Computed values

D022 NbAl3 (space group I4/mmm), Re substituting for Nb, 1 in 9
functional: DFT (r2SCAN)
substitution energy E$_{sub}$: 1.48 eV

chalcopyrite CuGaSe2 (space group I-42d), (110) surface, 4.0 Å film
functional: SevenNet-0+D3(BJ) (machine-learned potential)
surface energy γ: 0.51 J/m²

RbKSe5 (space group Cm), (010) surface, 21.0 Å film
functional: hybrid DFT (HSE06)
surface energy γ: 0.19 J/m²

Hf5Si3 (space group P-31m), La substituting for Hf (15-fold site), 1 in 30
functional: DFT (LDA)
density of electronic states g(E) within roughly 0.4 eV on either side of the Fermi level: 0.517 states/eV per atom

orthorhombic SrAu$_{2}$Ge$_{2}$ (space group Cmme, orthorhombic), As replacing Ge (4-fold site), 1 in 12
functional: DFT (PBEsol)
density of electronic states g(E) within roughly 0.4 eV on either side of the Fermi level: 0.389 states/eV per atom

monoclinic PtTa$_{2}$S$_{6}$ (space group C2/m, monoclinic)
functional: r2SCAN+D3(BJ)
atomic volume: 19.3 Å³ per atom

monoclinic Ca$_{6}$O$_{5}$F (space group C2/m, monoclinic)
functional: SevenNet-0 (machine-learned potential)
remark: without LO-TO splitting
ω$_{max}$(Γ): 343 cm^-1

tetragonal CaNi$_{4}$AsP$_{2}$ (space group P4/mmm, tetragonal), neutral P monovacancy, 32-atom cell
functional: DFT (r2SCAN)
mean outward NN displacement Δr around the defect: 0.551 Å
maximum host-atom displacement: 0.661 Å

rhombohedral Y$_{3}$N$_{2}$(11$\bar{2}$0) surface (space group R$\bar{3}$m, rhombohedral), 3.5 Å film
functional: r2SCAN+SOC
density of electronic states g(E) within roughly 0.2 eV on either side of the Fermi level: 0.869 states/eV per atom

monoclinic W$_{3}$MoGe$_{2}$Si$_{6}$ (space group C2/m, monoclinic), As replacing Si (next to 3 Mo, 5 Si and 2 W), 1 in 18
functional: AM05
density of electronic states g(E) within roughly 0.4 eV on either side of the Fermi level: 0.174 states/eV per atom

orthorhombic Nb$_{5}$W$_{3}$ (space group Cmmm, orthorhombic)
functional: DFT (r2SCAN)
atomic volume: 17.0 Å³ per atom

MgYCoCu3 (space group R3m)
functional: SevenNet-l3i5 (machine-learned potential)
atomic volume: 15.3 Å³ per atom

orthorhombic W$_{2}$MoCo$_{3}$(110) surface (space group Pmm2, orthorhombic), 6.4 Å film
functional: DFT (LDA)
vacuum work function: 5.15 eV

hexagonal RuCoNi$_{2}$(11$\bar{2}$0) surface (space group P$\bar{6}$m2, hexagonal), 6.4 Å film
functional: BEEF-vdW
remark: doubtful: it includes the strain energy of another functional's geometry
surface energy γ: 2.40 J/m²

rhombohedral CuInS$_{2}$ (copper indium disulfide) (space group R3m, rhombohedral), (11$\bar{2}$0) face, 7.8 Å film
functional: DFT (LDA)
remark: doubtful: it includes the strain energy of another functional's geometry
surface energy γ: 0.52 J/m²

tetragonal Cu$_{2}$InAlTe$_{4}$(100) surface (space group I$\bar{4}$2m, tetragonal), 9.1 Å film
functional: hybrid DFT (HSE06)
ionization energy: 5.03 eV

rhombohedral Sr$_{3}$Ca$_{5}$(11$\bar{2}$0) surface (space group R$\bar{3}$m, rhombohedral), 10.0 Å film
functional: hybrid DFT (HSE06)
remark: doubtful
density of electronic states g(E) within roughly 0.2 eV on either side of the Fermi level: 1.175 states/eV per atom

triclinic SeS$_{2}$ (selenium disulphide) (space group P1, triclinic), I replacing S (site 1 of 4), 6.25% I
functional: DFT (LDA)
calculated gap between the highest occupied and lowest unoccupied levels: 0.000 eV

rhombohedral Ca$_{3}$NiMnO$_{6}$ (space group R$\bar{3}$c, rhombohedral)
functional: DFT (PBEsol)
remark: not the ground state; doubtful: two programs disagree under PBEsol
max. atomic spin moment m$_{s}$: 2.591 Bohr magnetons
experiment: ordered moment 2.2 μB (for Mn, neutron powder diffraction)

HfZrTaSi6 (space group P2), Pb substituting for Ta, 1 in 4
functional: DFT (r2SCAN)
substitution energy E$_{sub}$: 4.80 eV

Mg5Ag4Zn (space group P4/mmm), (110) surface, 9.4 Å film
functional: DFT (r2SCAN)
remark: doubtful
vacuum work function: 4.04 eV

tetragonal Zr$_{2}$ZnIn(100) surface (space group I4/mmm, tetragonal), 4.3 Å film
functional: hybrid DFT (HSE06)
remark: doubtful: it includes the strain energy of another functional's geometry
surface energy γ: 1.53 J/m²

monoclinic Zr$_{4}$NiS$_{8}$(100) surface (space group C2/m, monoclinic), 8.4 Å film
functional: DFT (PBEsol)
density of electronic states g(E) within roughly 0.2 eV on either side of the Fermi level: 0.396 states/eV per atom

monoclinic BiSb$_{7}$P$_{6}$Se$_{2}$ (space group Cm, monoclinic)
functional: DFT (PBEsol)
mean interatomic distance between bismuth and its 6 nearest neighbouring atoms: 2.907 Å
mean interatomic distance between antimony and its 6 nearest neighbouring atoms: 2.880 Å

rhombohedral Ge$_{5}$S$_{2}$Se$_{2}$Te(11$\bar{2}$0) surface (space group R3m, rhombohedral), 7.8 Å film
functional: DFT (PBEsol)
electron affinity: 4.12 eV

monoclinic BaSr$_{2}$Mg$_{3}$O$_{6}$ (space group C2, monoclinic)
functional: hybrid DFT (HSE06)
formation enthalpy: -2.65 eV/atom

trigonal BeHg$_{2}$Te$_{3}$ (space group P3m1, trigonal), Bi replacing Te (site 4 of 6), 1 in 24
functional: hybrid DFT (HSE06)
remark: doubtful
total spin moment per cell: 0.000 Bohr magnetons
max. atomic spin moment m$_{s}$: 0.000 Bohr magnetons

monoclinic TiIn$_{7}$As$_{5}$Sb$_{3}$ (space group Cm, monoclinic), far pair
functional: DFT (r2SCAN)
remark: doubtful: the cells may differ in a second way, such as a distortion that only some of them made, so their differences needn't come from the stated change
pair interaction energy E$_{int}$ (negative values indicate attraction): -0.155 eV

tetragonal Mg$_{2}$HfPd$_{9}$ (space group P4/mmm, tetragonal), Cd replacing Mg, 1 in 4
functional: DFT (PBEsol)
substitution energy E$_{sub}$: 0.84 eV

La2Cu2Ga (space group P4/mbm), Ge substituting for Ga, 1 in 6
functional: PET-OMAD-S (machine-learned potential)
substitution energy E$_{sub}$: -0.50 eV

orthorhombic Ti$_{3}$Ru(100) surface (space group Immm, orthorhombic), 9.2 Å film
functional: HSEsol
vacuum work function: 3.25 eV

ZrGeSSe3 (space group Cmc21), sheet, 2 layers
functional: HSE06+D3
ionization energy: 5.43 eV